Calculated properties

We ran PBEsol on CuAu-ordered GaP0.5As0.5 (remark: without LO-TO splitting) and found that its highest zone-center phonon is 344 cm-1. When 4H-SiC (space group P63mc) (+2.4% uniaxial strain along [1-100]) is calculated with GW (G0W0 from PBE), the computed smallest direct gap is 4.177 eV. Measurements on unstrained SiC (3C, F-43m) find a smallest direct gap of 6.0 eV (298 K). We ran PET-OMat-S (machine-learned potential) on alpha-Si3N4 (space group P31c) (+2.4% biaxial strain in the (10-10) plane) and found that its volume is 11.0 Å³/atom. In the lab, unstrained Si3N4 (P31c) shows a volume of 10.49 Å³/atom (diffraction). We ran HSE06 on orthorhombic ordered Ge0.5Si0.5O2 (space group Cmmm) and found that its computed smallest direct gap is 5.123 eV. When orthorhombic BST50 (BaSrTi2O6) (space group Amm2) (-0.75% uniaxial strain along [001]) is calculated with LDA (remark: doubtful), the hole mass (harmonic mean over directions) is 1.216 m_e. When CsLiTa2O6 (space group Fm-3m) is calculated with PBEsol, the formation energy is -2.55 eV/atom. We ran PET-OMat-S (machine-learned potential) on cubic Ag2LiScCl6 (space group Fm-3m) and found that its lowest optical phonon at the zone centre (negative if imaginary) is -116.2 cm⁻¹. When HfTaC2 (space group P4/mmm) is calculated with LAK, the volume is 11.9 Å³/atom. When B2 nickel monoaluminide is calculated with PBEsol, the bulk modulus is 170 GPa. Experiment gives it a bulk modulus of 166 GPa. When tetragonal Sr2ScNbO6 (space group I4/m) (+3% uniaxial strain along [100]) is calculated with WC (remark: doubtful), the hole mass (harmonic mean over directions) is 1.962 m_e. When rock-salt strontium sulfide (space group Fm-3m) (+1.2% biaxial strain in the (110) plane) is calculated with PBE, the computed band gap is 2.49 eV. Measurements on unstrained SrS (face-centred cubic, Fm-3m) find a band gap of 4.3 eV. We ran HSE06 on rhombohedral Ga6AlP2As5 (space group R3m) (+2% uniaxial strain along [0001]) and found that its computed smallest direct gap is 1.574 eV. When LuScO2Br2 (space group P4mm) (-3.6% biaxial strain in the (001) plane, other dimensions held) is calculated with PBE+D3(BJ) (remark: without LO-TO splitting), the highest zone-center phonon is 642 cm-1. We ran PBE on HfVO4 (space group I-4m2) (-1% biaxial strain in the (001) plane) and found that its magnetic moment is 0.17 μB/atom. We ran SCAN on CdZn2O3 (space group Cm) and found that its computed band gap is 0.46 eV. We ran PBEsol+D3(BJ) on Zn3SSeTe (space group Cm) (-1.6% uniaxial strain along [010]) and found that its computed band gap is 0.82 eV. When tetragonal cesium superoxide (-2.4% biaxial strain in the (001) plane) is calculated with PBEsol, the lattice constant a is 4.219 Å, the lattice constant c is 7.174 Å, the density is 4.288 g/cm³, the mean distance to the nearest neighbour is 1.865 Å, the shortest distance from Cs to its first shell of neighbours is 2.917 Å and the longest distance from Cs to its first shell of neighbours is 3.058 Å. When unstrained CsO2 (I4/mmm) is measured, a = 4.459, c = 7.332 Å (290 K, time-of-flight neutron powder diffraction). When unstrained CsO2 (tetragonal, I4/mmm) is measured, the density is 3.77 g/cm³ (298 K). When rhombohedral ordered AlP0.5Sb0.5 (space group R3m) is calculated with HSE06, the computed band gap is 1.12 eV. We ran CHGNet 0.3.0 (machine-learned potential) on trigonal ordered Ge0.375Si0.625 (space group P3m1) (+1.12% shear strain between [1-100] and [0001]) and found that its energy relative to the unstrained cell is 0.099 meV/atom and its shear stress is 0.125 GPa. We ran PET-OMAD-S (machine-learned potential) on LiRhGa2 (space group Fm-3m) and found that its bulk modulus is 115 GPa. When tetragonal gallium bismuthide (GaBi) (space group P4/mmm) is calculated with PET-MAD-S 1.6 (machine-learned potential), the volume is 26.1 Å³/atom. When trigonal ordered W0.5Mo0.5N (space group P-3m1) is calculated with r²SCAN, the density of states within about 0.2 eV of the Fermi level is 0.429 states/eV per atom and the mean Fermi velocity is 7.479 10⁵ m/s. We ran PBE on D023 ZrAl3 (space group I4/mmm) (+1.5% biaxial strain in the (001) plane) and found that its volume is 17.9 Å³/atom. Experiment gives unstrained ZrAl3 (I4/mmm) a volume of 17.28 Å³/atom (diffraction). When Cr3MoO12 (space group I4mm) is calculated with PET-OMat-S (machine-learned potential), the volume is 15.3 Å³/atom. We ran PBEsol on monoclinic Na6LiCuS4 (space group C2/m) (remark: doubtful) and found that its hole mass (harmonic mean over directions) is 2.344 m_e. We ran rSCAN on tetragonal SbRuO3 (space group P4mm) and found that its density of states within about 0.2 eV of the Fermi level is 0.408 states/eV per atom. When orthorhombic PdAuSn8 (space group C222) (+1.5% biaxial strain in the (100) plane) is calculated with r²SCAN, the longest distance from Pd to its first shell of neighbours is 2.842 Å and the strain normal to the (100) plane is -1.352 %. When Ag3Ni3In2Sb2 (space group Pmm2) is calculated with PBEsol, the density is 8.620 g/cm³, the mean distance to the nearest neighbour is 2.591 Å, the lattice constant a is 4.152 Å, the lattice constant b is 5.469 Å, the lattice constant c is 8.253 Å and the mean distance from the Ag site to its 11 nearest neighbours is 2.955 Å. We ran PBE on cubic MgZnAl4O8 (space group F-43m) (at 5 GPa) and found that its computed band gap is 4.51 eV. When rhombohedral Zn3InScO6 (space group R3m) (+3% uniaxial strain along [11-20]) is calculated with PBEsol, the electron effective mass is 0.26 m_e. When tetragonal ZnSnO2 (space group P4mm) is calculated with r²SCAN (remark: doubtful: it includes the strain energy of another functional's geometry), the formation energy is -1.24 eV/atom. We ran r²SCAN on tetragonal InAgSi2O6 (space group I-42m) (remark: doubtful) and found that its hole mass (harmonic mean over directions) is 1.328 m_e.